Crystal; Symmetry; System; expt.; Method; Remark; Result
Cs₂PbGeI₆; #225; +3% biaxial strain in (001), no Poisson relaxation; -; vdW-DF-cx; -; theoretical E_gap 0.86 eV
Sn2CdO3; P4/nmm; -; -; MACE-MPA-0 (machine-learned potential); doubtful: it includes the strain energy of another functional's geometry; E_form -1.20 eV atom⁻¹
ordered In₀.₂₅Ga₀.₅Sc₀.₂₅N; #156; -; -; PBE; -; theoretical direct gap Eg,dir 1.190 eV
LaPb₂NbO₆; #25; -; -; SevenNet-0+D3(BJ) (machine-learned potential); without LO-TO splitting; maximum zone-center phonon frequency (no LO-TO splitting) 801 cm^-1
half-Heusler ScNiBi; F-43m; -; a = 6.182 Å (powder XRD); PBEsol; -; "cell length a 6.167 Å; mass density 8.854 g/cc; mean nearest-neighbor separation 2.670 Å"
Ga₄Al₂P₃Sb₃; #115; -; -; LDA; -; cell volume per atom 23.6 Å³ per atom
PbPdS2; Imma; -; -; PBE; -; theoretical direct gap Eg,dir 0.160 eV
PbBi; #12; -; -; PBE; -; cell volume per atom 35.0 Å³ per atom
wurtzite beryllium telluride; -; biaxially strained by -3.6% in the (0001) plane; -; LDA; -; "ΔE vs. the undeformed cell 29.66 meV per atom; average of the two in-plane principal stresses (tension taken as positive) -6.505 GPa"
cubic perovskite lead(II) titanate; -; -; -; mBJ; -; direction-averaged hole mass mh (harmonic mean) 0.543 m0
TaMnCoAl; #216; -; -; SevenNet-0 (machine-learned potential); without LO-TO splitting; maximum zone-center phonon frequency (no LO-TO splitting) 273 cm^-1
LuGdO3; P3m1; -; -; PBEsol; -; net magnetization 1.40 μB/atom
Ge₂As₂O₅; #164; fixed Ge₂Sb₂O₅ cell; -; rev-vdW-DF2; -; "mean nearest-neighbor separation 2.257 Å; average As-site bond length (3 nearest neighbors) 2.122 Å"
Mg₂HfGeO₆; #146; -; -; PW91; -; effective mass of electrons 0.45 m0
Al4SbAs3; P-43m; +0.75% biaxial strain in the (001) plane; -; MACE-MPA-0+D3(BJ) (machine-learned potential); -; cell volume per atom 24.1 Å³ per atom
titanium orthosilicate; #216; -; -; PBEsol; -; "G_VRH 25.50 GPa; polycrystalline Young's modulus (Hill) 71.26 GPa; elastic tensor component C11 138.5 GPa; elastic tensor component C12 104.6 GPa; elastic tensor component C44 33.50 GPa"
NaMgGaO₃; #15; -; -; optB86b-vdW; -; theoretical E_gap 2.37 eV
ordered W₀.₅Mo₀.₅S₂; -; free-standing 2D crystal; -; PBEsol; -; E_vac − E_VBM 5.85 eV
Ag5PS4Cl2; Amm2; -; volume 21.53 Å³/atom (diffraction); PET-MAD-S 1.6 (machine-learned potential); -; cell volume per atom 21.6 Å³ per atom
GaAl₂Sb₃; #119; -; -; PBEsol; -; effective mass of electrons 0.07 m0
BiNbC₂; #186; at a pressure of 2 GPa; -; PBE+D3(BJ); doubtful: the gap is so narrow that the bands may be inverted; effective mass of electrons 0.47 m0
CrNiTe₂; #160; -; -; BLYP; doubtful; E_form 0.03 eV atom⁻¹
HfV₃Si₄; #6; -; -; PET-OMAD-S (machine-learned potential); -; lowest optical phonon frequency at Γ (imaginary shown as negative) 144.9 cm^-1
gamma-P3N5; Imm2; +2.4% biaxial strain in the (001) plane; -; PBE0@PBE; -; theoretical direct gap Eg,dir 4.921 eV
HfTi₂VO₈; #65; -; -; SCAN; -; net magnetization 0.08 μB/atom
ordered ZnS₀.₅Se₀.₅; #156; at a pressure of 1.5 GPa; -; HSE06; -; theoretical direct gap Eg,dir 2.819 eV
ZrTa₂; #139; +3% [001] uniaxial strain; -; PBEsol; -; cell volume per atom 19.3 Å³ per atom
SnZn₂O₃; #5; -; -; PBEsol; -; E_form -1.27 eV atom⁻¹
IrCoNi₂Si₈; #10; -; -; SevenNet-l3i5 (machine-learned potential); -; "G_VRH 24.70 GPa; polycrystalline Young's modulus (Hill) 70.28 GPa; Hill-averaged Poisson ratio 0.422; longitudinal wave velocity of the polycrystalline aggregate 5.540 km s⁻¹; transverse elastic wave velocity in the polycrystal 2.031 km s⁻¹; Debye temperature from elastic wave velocities 286.9 K"
GaY2BN4; Pm; -; -; LDA; -; cell volume per atom 11.4 Å³ per atom
ordered Cd₀.₅Zn₀.₅S; #156; biaxially strained by +3% in the (0001) plane; -; PBEsol; -; strain component in the direction normal to (0001) -2.178 %
TiGePTe₂; -; free-standing 2D crystal, -2% equibiaxial in-plane strain; -; PET-OMat-S (machine-learned potential); -; "ΔE vs. the undeformed cell 4.895 meV per atom; average in-plane stress (tensile positive) -1.610 N/m"